DFT-PBEsol gives LaYV$_2$O$_6$ [Pmn2$_1$, No. 31] a longest V bond length in the first coordination shell of 2.008 angstrom.

DFT-PBEsol predicts that cuprite Cu$_2$O (biaxially strained by -0.75% in the (001) plane) has a density of 6.281 g/cm3, a mean distance to the closest neighbouring atom of 1.832 angstrom, a shortest Cu–neighbor distance in the first coordination shell of 1.832 angstrom, a longest Cu bond length in the first coordination shell of 1.832 angstrom and a strain perpendicular to the (001) plane of 1.337 %. Experimentally, unstrained Cu2O (cubic, Pn-3m) has a density of 6 g/cm³.

SCAN predicts that ordered HgS$_{0.5}$Te$_{0.5}$ [P3m1, No. 156] has a heat of formation of -0.1 eV atom⁻¹.

DFT-r2SCAN predicts that BaCaZr$_2$O$_6$ [P4/mmm, No. 123] has an average electron effective mass of 0.52 m₀.

DFT-r2SCAN gives TaTi$_3$Si$_4$ [Pmmm, No. 47] (at 3 gigapascals) a unit cell dimension a of 3.558 angstrom, a cell parameter along the b axis of 4.322 angstrom, a c-axis length of 7.536 angstrom, a density of 6.260 g/cm3, a mean distance to the closest neighbouring atom of 2.584 angstrom and a shortest Ta–neighbor distance in the first coordination shell of 2.616 angstrom.

MACE-MPA-0 (machine-learned potential) gives LuTaO4 [P-4m2] an average volume per atom of 11 Å³ per atom. Experimentally, LuTaO4 (P2/c) has a volume of 11.92 Å³/atom (diffraction).

DFT-PBE predicts that TaNbAsP [Imm2, No. 44] (biaxially strained by +1.6% in the (001) plane) has a longest Ta bond length in the first coordination shell of 2.638 angstrom and a strain perpendicular to the (001) plane of -1.453 %.

PBE+D3 gives Na2BaMgP2O8 [P-3] a calculated E$_{gap}$ of 5.0 eV.

PW91 predicts that B$_2$NP [R3m, No. 160] (biaxially strained by +3% in the (0001) plane, cell otherwise fixed) has a calculated E$_{gap}$ of 0.7 eV.

PBE+D3(BJ) predicts that AlB$_5$N$_6$ [P-6m2, No. 187] has an average volume per atom of 10 Å³ per atom.

DFT-PBE predicts that NaCuTe [P4/nmm, No. 129] has an average volume per atom of 23 Å³ per atom. When NaCuTe (P4/nmm) is measured, the volume is 22.73 Å³/atom (diffraction).

DFT-PBEsol predicts that RePtS$_2$Te$_2$ [Imm2, No. 44] has a longest Re bond length in the first coordination shell of 2.783 angstrom.

DFT-PBEsol gives a 2D sheet of InScSTe$_2$ (remark: doubtful) an electron affinity of 4.7 eV.

SevenNet-0 (machine-learned potential) predicts that LaTiAl$_2$O$_6$ [P4/mmm, No. 123] (remark: without LO-TO splitting) has a highest phonon wavenumber at q = 0 (without LO–TO splitting) of 952 cm-1.

DFT-PBEsol predicts that trechmannite (AgAsS$_2$) (biaxially strained by +1% in the (0001) plane) has a calculated E$_{gap}$ of 1.0 eV. Experiment gives unstrained AgAsS2 (phase not stated) a band gap of 1.95 eV.

PET-OMAD-S (machine-learned potential) predicts that GaCuS$_2$ [P3m1, No. 156] (remark: without LO-TO splitting) has a highest phonon wavenumber at q = 0 (without LO–TO splitting) of 378 cm-1. When GaCuS2 (chalcopyrite, I-42d) is measured, the highest zone-centre phonon is 372 cm⁻¹ (Raman spectroscopy).

DFT-PBE gives Sb2Pb2O7 [Fd-3m] (-1% uniaxial strain along [110]) a strain energy of -1.054 meV per atom and a uniaxial stress (tension positive) of -2.477 GPa.

DFT-PBE gives CeCuGeH [P-3m1] (on the lattice of CeCuSnH) an elastic stiffness c33 of 70.73 GPa, an elastic stiffness c44 of 44.21 GPa, a Hill-averaged Poisson ratio of 0.144, a longitudinal sound speed in the polycrystalline material of 3.942 km/s, an isotropic aggregate V$_S$ of 2.543 km/s and a Debye temperature from elastic constants of 317.6 K.

DFT (LDA) gives B1 RbF an average volume per atom of 20 Å³ per atom. As measured, it has a volume of 22.43 Å³/atom (diffraction).

DFT-PBE gives In2BP3 [P3m1] a near-Fermi-level density of states (DOS, window half-width ≈ 0.2 eV) of 0.028 states/eV per atom.

DFT-PBEsol predicts that a 2D sheet of MoTe$_2$ (in-plane uniaxial ε = -0.8%, ⊥ shortest lattice translation) has a mean distance to the closest neighbouring atom of 2.700 angstrom, a vertical height h between the lowest and highest atoms of 3.620 angstrom, a shortest Mo–neighbor distance in the first coordination shell of 2.700 angstrom, a longest Mo bond length in the first coordination shell of 2.706 angstrom and an in-plane transverse strain of 0.179 %.

DFT-PBEsol predicts that ZrW2VSi4 [Pm] has a net magnetic moment μ of 0.1 μB per atom.

DFT (LDA) predicts that PtFe2 [P-3m1] has a net magnetic moment μ of 1.9 μB per atom.

DFT-PBEsol gives Al$_2$Ru [Fm-3m, No. 225] a density of 5.224 g/cm3, a mean distance to the closest neighbouring atom of 2.520 angstrom, a unit cell dimension a of 5.820 angstrom and a mean distance d$_{avg}$ of the 8 nearest atoms from the Ru site of 2.520 angstrom. Experimentally, Al2Ru (Fddd) has a density of 6.206 g/cm³ (X-ray).

DFT-PBEsol gives PbSi$_3$C$_4$ [P-43m, No. 215] a density of 5.895 g/cm3, a mean distance to the closest neighbouring atom of 1.956 angstrom and a unit cell dimension a of 4.573 angstrom.

WC predicts that MnFePt$_3$Ni$_3$ [P4mm, No. 99] has a calculated E$_{gap}$ of 0.0 eV.

DFT-PBE predicts that Na2LiS3 [Amm2] has a hole effective mass (harmonic mean over directions) of 0.893 m₀.

rev-vdW-DF2 predicts that NaAlNBr [R3m, No. 160] has a heat of formation of -0.2 eV atom⁻¹.

DFT-PBE gives TiPtSi [F-43m, No. 216] (uniaxially strained by -0.5% along [001]) a density of 8.792 g/cm3, a mean distance to the closest neighbouring atom of 2.552 angstrom, a shortest Pt–neighbor distance in the first coordination shell of 2.552 angstrom, a longest Pt bond length in the first coordination shell of 2.552 angstrom and a ⟨ε$_⊥$⟩ of 0.188 %.

PBE+D3(BJ) gives ZnSiN$_2$ [P-6m2, No. 187] (at 1.5 gigapascals) a volume strain ε$_V$ of -1.470 %.

PBE0@PBE gives CuPt-ordered Ga$_{0.5}$Al$_{0.5}$As (uniaxially strained by +3.6% along [0001]) a calculated direct band gap of 2.042 eV.

DFT-PBE gives InAlS$_3$ [C2/m, No. 12] an average volume per atom of 21 Å³ per atom.